Calculated properties

r²SCAN predicts that the (100) facet of tetragonal WTi$_2$B$_2$ (P4/mbm, tetragonal) (film 6.0 angstroms in thickness) has a WF of 3.89 eV.

r²SCAN+SOC predicts that monoclinic Ge$_5$Si (P2$_1$, monoclinic) has a calculated largest E$_g$ near the Fermi energy of 0.223 eV and a calculated gap between the highest occupied and lowest unoccupied levels of 0.223 eV.

r²SCAN+rVV10 predicts that a neutral Te-site vacancy (site 3 of 3) in trigonal MoZrSeTe$_3$ (P3m1, trigonal) (24-atom supercell, referenced to the pure elements) has a defect formation energy of 1.57 eV.

LDA gives a neutral Ni-site vacancy (next to 6 Al and 4 Ni) in orthorhombic Al$_7$Ni$_5$Ca (Imm2, orthorhombic) (26-atom supercell) a N(E) within ~0.4 eV of E$_F$ of 0.487 states/eV per atom.

In the lab, ZrCs2Cl6 (Fm-3m) shows an optical gap of 4.77 eV (nanostructure, UV-visible absorption onset). LDA predicts that the (111) facet of vacancy-ordered double perovskite ZrCs$_2$Cl$_6$ (film 12.0 angstroms in thickness) has a calculated minimum direct energy gap of 3.626 eV.

HISS predicts that the (110) facet of monoclinic Zr$_8$C$_3$N$_2$ (C2/m, monoclinic) (film 11.1 angstroms in thickness) (remark: doubtful: it includes the strain energy of another functional's geometry) has a surface energy σ of 2.29 J m⁻².

optB88-vdW gives a substitutional vanadium impurity at the Si site in tetragonal Ta$_2$Si (I4/mcm, tetragonal) (1 of 8 replaced) a N(E) within ~0.4 eV of E$_F$ of 0.710 states/eV per atom.

GGA-PBEsol predicts that a substitutional Ba impurity at the Nb site in monoclinic NbTe$_4$ (C2/c, monoclinic) (1 of 6 replaced) has an average distance from the dopant site to its 8 nearest neighbors of 3.553 Å and an atomic volume change ΔΩ/Ω$_0$ of 6.404 %.